Computed values

At the r2SCAN+DMFT at 600 K with a fixed double counting, paramagnetic level, nickelphosphide (Ni₃P) shows an E_g (DMFT, paramagnetic) of 0.0 eV. In the lab, Ni3P (I-4) shows a band gap of 0 eV (a metal, no gap).
At the the RPA on the volume (on r2SCAN's orbitals) level, ferroelectric TaLiO₃ shows an equilibrium volume V_0 within the random phase approximation (RPA) of 10.45 A^3/atom. Measurements on it find a volume of 10.57 Å³/atom (293 K, diffraction).
According to r2SCAN, Mn in I4̄3m has a mass density of 6.38 g/cm3, a signed distance to the hull of all other phases (positive above) of 119 meV atom⁻¹, a cohesive energy of the solid of 3.11 eV per atom and a density of states at the Fermi level of 0.92 per eV per atom. As measured, it has a density of 7.43 g/cm³ (α, 298 K) and a cohesive energy of 67.7 kcal/mol (298 K).
At the r2SCAN level, Fe₂Ba₂LiN₃ in C2/c shows a net magnetization of 0.0 Bohr magnetons per atom.
According to the RPA on a reaction (on r2SCAN's orbitals), Zn₅Rh₃ in Cmmm has a RPA reaction energy for release of solid Zn of 0.28 eV per Zn atom.
At the PBEsol+DMFT at 600 K with a fixed double counting, paramagnetic level, Cr23C6-type Fe₂₃B₆ in Fm3̄m shows an E_g (DMFT, paramagnetic) of 0.0 eV, a maximum DMFT instantaneous local moment √⟨m_z²⟩ of 2.58 μ_B and a largest long-lived local moment of the paramagnet along a single axis from dynamical mean-field theory of 2.17 μ_B.
At the r2SCAN level, a (010)-oriented surface of V₄CuO₁₁ in Cm shows an ionization potential (IP) of 7.3 eV.
At the r2SCAN0 level, Ga₂Sr₃O₆ in P2₁/c shows a heat of formation of -2.6 eV per atom.